Simulation summary

compound  symmetry  case  functional  remark  result  experiment
BiAlSe3  R3c  -  PBE  doubtful: it includes the strain energy of another functional's geometry  E_form -0.50 eV/atom  -
WMoTe4  -  sheet  r²SCAN+rVV10  -  ionization energy 4.96 eV  -
NaSbSeTe  R3m  -  PBE  doubtful  harmonic mean of the directional hole effective masses 0.557 m_e  -
dyscrasite (Ag3Sb)  Pmm2  -  PET-OMAD-S (machine-learned potential)  -  mean atomic volume 18.9 Å³ per atom  volume = 18.93 Å³/atom (diffraction)
SiO2  I4/mmm  at 6 GPa  PBEsol  -  volume strain εV -4.223 %  -
SnZrSe2Te2  -  2D slab  PBEsol  -  E_vac − EF 5.62 eV  -
ScTaO4  Cmc21  at 10 GPa  PBEsol  -  maximum first-shell bond length around oxygen 2.160 angstrom; volume strain εV -8.259 %  -
Mo3CrN4  C2/m  at 5 GPa  PBEsol  -  a-axis lattice constant 4.834 angstrom; b 2.787 angstrom; length of lattice vector c 10.96 angstrom; ρ_calc 8.902 g/cm^3; mean nearest-neighbour distance 2.098 angstrom; minimum distance from Mo to its nearest neighbors 2.143 angstrom  -